monoclinic Se₂SnTe₂Ti [#10], neutral Se vacancy (V_{Se}), 24-atom supercell, referenced to the pure elements
functional: LDA
remark: doubtful: it includes the strain energy of another functional's geometry
formation enthalpy: 0.8 eV

monoclinic ordered ZrS₁.₅Se₀.₅ [#12]
functional: rVV10
bulk modulus B_0: 35 GPa

Cu3AsS4 [Pmn21]
functional: LDA
calculated maximum gap around the Fermi energy: 0.877 eV
calculated E_LUMO − E_HOMO: 0.048 eV
measured: band gap = 1.28 eV (powder, diffuse reflectance absorption edge)

Fe4Zn3, (001) film, about 10 Å thick ({100} on the underlying cubic axes)
functional: GGA-PBEsol
net spin moment: 1.0 μB per atom

orthorhombic Al₅As₅GaP [#25]
functional: mTASK
calculated maximum gap around the Fermi energy: 2.608 eV
calculated E_LUMO − E_HOMO: 2.608 eV

Pb3SnO6 [R-3], In substituting for Pb (site 1 of 2), 16.7% In
functional: LDA
remark: doubtful: the moment doesn't fit the electron count, so bands are partly filled on this k-mesh
M_tot per cell: 0.601 μ_B
largest local magnetic moment (spin contribution): 0.069 μ_B

trigonal PdPtSeTe₃ [#156]
functional: rVV10
min. optical phonon freq. at Γ (imag. as negative): 35.83 cm^-1

ScMo5 [Cmmm], neutral Sc-on-Mo antisite (next to 6 Mo and 2 Sc), 36-atom cell
functional: GGA-PBEsol
density of states within about 0.4 eV of the Fermi energy: 0.713 states/eV per atom

triclinic B₂C₁₃Mo₁₀Zr₁₀ [#1], pair in the middle configuration
functional: HSE
remark: doubtful: it includes the strain energy of another functional's geometry
E_int of the pair (< 0 for attraction): 0.278 eV

(001)-oriented orthorhombic CaO₃Zr surface, slab thickness = 8.3 Å
functional: GGA-PBEsol
electron affinity: 2.2 eV

Mg2Cu3Ge [R-3m]
functional: TM
density of states within about 0.4 eV of the Fermi energy: 0.265 states/eV per atom

trigonal BiSb₂Te₃ [#164]
functional: r²SCAN+D3(BJ)
unit cell dimension a: 4.341 Å
cell parameter along the c axis: 24.37 Å

rhombohedral Ag₇Ba₃Pd₂ [#166]
functional: PET-MAD-S 1.6 (machine-learned potential)
V/N: 23 Å3/atom

Y4PdAg2Ga [R-3m], (10-10) surface, 5.8 Å film
functional: GGA-PBEsol
density of states within about 0.2 eV of the Fermi energy: 0.872 states/eV per atom

orthorhombic BrCl₃PdTl₂ [#38], Cd substituting for Tl (Cd_{Tl}), 1 out of 8
functional: r²SCAN+rVV10
substitution energy E_sub: 0.8 eV

tetragonal Hf₃Si [#82]
functional: r²SCAN
unit cell dimension a: 10.86 Å
cell parameter along the c axis: 5.380 Å
ρ_calc: 11.79 g cm⁻³
mean nearest-neighbour (NN) spacing: 2.727 Å
shortest interatomic distance: 2.712 Å